DFT results

formula; symmetry; case; experimental value; functional; remark; result
ordered Sn0.75Si0.25O2; Immm, orthorhombic; -; -; rigid-ion Morse (force field); -; bulk modulus 226 GPa
HfSnS2Se2; P2/m; -1.5% biaxial strain in the (100) plane; -; PET-OMat-S+D3(BJ) (machine-learned potential); without LO-TO splitting; top optical phonon 317 cm⁻¹
GaScN2; P3m1; -; -; optB88-vdW; -; hole mass (harmonic mean over directions) 2.284 m_e
Ge2VBiS5; P3m1; at 6 GPa; -; r2SCAN+rVV10; -; largest spin moment on one atom 1.902 μB
CHf4N7Zr4; Amm2, orthorhombic; 5 GPa; -; GGA-PBEsol; -; "lattice constant a 4.515 Å; lattice constant b 9.026 Å; lattice constant c 9.026 Å; density 10.74 g/cm³; mean distance to the nearest neighbour 2.232 Å; mean distance from the Zr site to its 6 nearest neighbours 2.267 Å"
ordered Zr0.5Ti0.5N; P4/mmm, tetragonal; -1.5% uniaxial deformation along [001]; -; LDA; -; "density of states within about 0.2 eV of the Fermi level 0.390 states/eV per atom; mean Fermi velocity 7.758 10⁵ m/s"
rutile germanium oxide; -; -; volume = 9.23 Å³/atom (diffraction); GGA-PBE; -; volume 9.9 Å³ per atom
cubic SrMoO3; Pm-3m; -; shear modulus = 70 GPa (cubic perovskite); PET-OMat-S (machine-learned potential); -; "shear modulus (Hill average) 51.82 GPa; Young's modulus (Hill average) 139.6 GPa; elastic constant C11 215.8 GPa; elastic constant C12 120.0 GPa; elastic constant C44 54.63 GPa; Poisson's ratio (Hill average) 0.347"
Ga2SeS; -; sheet, +1% uniaxial strain along a shortest lattice vector; -; HSE; -; theoretical band gap 2.86 eV
LaLuO6Sc2; P-3m1, trigonal; +1% (0001) biaxial strain, out-of-plane dimension fixed; -; r²SCAN; -; "hole mass (harmonic mean over directions) 1.997 m_e; energy relative to the unstrained cell 2.785 meV/atom; mean in-plane stress, positive in tension 3.540 GPa"
GaAl2AsSb2; Cm; -; -; GGA-PBEsol; -; volume 26.7 Å³ per atom
rutile hafnium dioxide; P4_2/mnm, tetragonal; -; HfO2 (monoclinic, P21/c): smallest direct gap = 5.61 eV (powder, 300 K, diffuse reflectance); PBE0@PBE; -; theoretical smallest direct gap 6.502 eV
GeSe2 (germanium(IV) selenide); P4_2/nmc, tetragonal; -; GeSe2 (P21/c): band gap = 2.5 eV (crystalline); PBE+D3(BJ); doubtful: the gap is so narrow that the bands may be crossed or inverted; theoretical smallest direct gap 0.135 eV
Pb11Bi; Pmm2; -1.6% uniaxial strain along [001]; -; optB88-vdW; doubtful; density of states within about 0.4 eV of the Fermi level 0.523 states/eV per atom
YPaO4; I41/amd; +4.5% biaxial strain in the (001) plane; -; r2SCAN+D3(BJ); -; "hole mass (harmonic mean over directions) 1.119 m_e; energy relative to the unstrained cell 68.00 meV/atom; mean in-plane stress, positive in tension 17.78 GPa"
Cu2Te2Tl; I4/mmm, tetragonal; -; -; GGA-PBE; -; density of states within about 0.2 eV of the Fermi level 0.350 states/eV per atom
Al4AsPSb2; Cm, monoclinic; (100) biaxial strain, ε = +2%; -; r²SCAN; -; "energy relative to the unstrained cell 8.814 meV/atom; mean in-plane stress, positive in tension 2.700 GPa"
In2Ga3As5; C2; -; -; GGA-PBE; -; energy of formation -0.30 eV per atom
ordered Ta0.5Nb0.5N; P-6m2, hexagonal; -; -; PET-OMat-S (machine-learned potential); -; volume 11.0 Å³ per atom
AgInS2 (silver indium disulfide); I-42d, tetragonal; same cell size and shape as AgGaS2; -; r²SCAN; -; "mean distance to the nearest neighbour 2.405 Å; mean distance from the In site to its 4 nearest neighbours 2.397 Å"
VWN2; Imm2; -1% uniaxial strain along [100]; -; r²SCAN; -; "density of states within about 0.2 eV of the Fermi level 0.503 states/eV per atom; mean Fermi velocity 4.049 10⁵ m/s; energy relative to the unstrained cell 1.964 meV/atom; uniaxial stress, positive in tension -6.569 GPa"
AsSiTa; P4/nmm, tetragonal; (001) biaxial strain, ε = +0.5%; -; GGA-PBE; -; theoretical band gap 0.00 eV
Pd2Si2Y; I4/mmm, tetragonal; same cell size and shape as YNi2Si2; -; GGA-PBE; -; density of states within about 0.2 eV of the Fermi level 0.426 states/eV per atom
C2NbZr; R-3m, rhombohedral; -; -; LAK; -; density of states within about 0.2 eV of the Fermi level 0.256 states/eV per atom
half-Heusler MnPdSb; F-43m; spins ferromagnetic; -; AM05; -; theoretical band gap 0.00 eV
Al3BN6Sc2; Cm, monoclinic; -; -; GGA-PBEsol; -; theoretical smallest direct gap 3.031 eV
B4Mn3Mo3; Pm, monoclinic; -; -; GGA-PBE; -; largest spin moment on one atom 1.890 μB
H4NF; P63mc; +6.75% shear strain between [1-100] and [0001]; -; GGA-PBEsol; -; "energy relative to the unstrained cell 0.735 meV/atom; shear stress 0.333 GPa"
ordered AlAs0.5Sb0.5; P-4m2, tetragonal; same cell size and shape as Ga2AsSb; -; HSE; -; theoretical smallest direct gap 1.310 eV
B2NP; C2/m, monoclinic; -; -; rVV10; without LO-TO splitting; top optical phonon 1216 cm⁻¹
ordered InP0.75As0.25; Cm, monoclinic; -; -; PET-OMAD-S (machine-learned potential); -; bulk modulus 62 GPa
CrAs (chromium monoarsenide); Pnma, orthorhombic; -; volume = 15.57 Å³/atom (diffraction); GGA-PBEsol; -; volume 14.5 Å³ per atom